Calculated properties

compound, space group, experiment, theory, calculated band gap [eV]
LuB₃O₆, Cc, -, DFT (r2SCAN), 6.04
Zr5C4Cl2, P-3m1, -, DFT (r2SCAN), 0.00
wurtzite-derived MgGeN₂, -, "MgGeN2 (Pna21): band gap = 4.28 eV (film, optical transmittance)", hybrid DFT (HSE06), 4.18
barium lead bismuth oxide Ba₄PbBi₃O₁₂, R-3, -, DFT (r2SCAN), 0.00
V15F32, P-1, -, hybrid DFT (HSE06), 0.19
SbCl₂F, Pnma, -, HSE06+D3, 4.53
zinc manganese tungsten nitride ZnMn₂WN₄, Pmn2₁, -, hybrid DFT (HSE06), 3.05
stibiotantalite (TaSbO₄), -, "band gap = 3.7 eV (powder, diffuse reflectance)", G0W0 with spin-orbit coupling, 4.65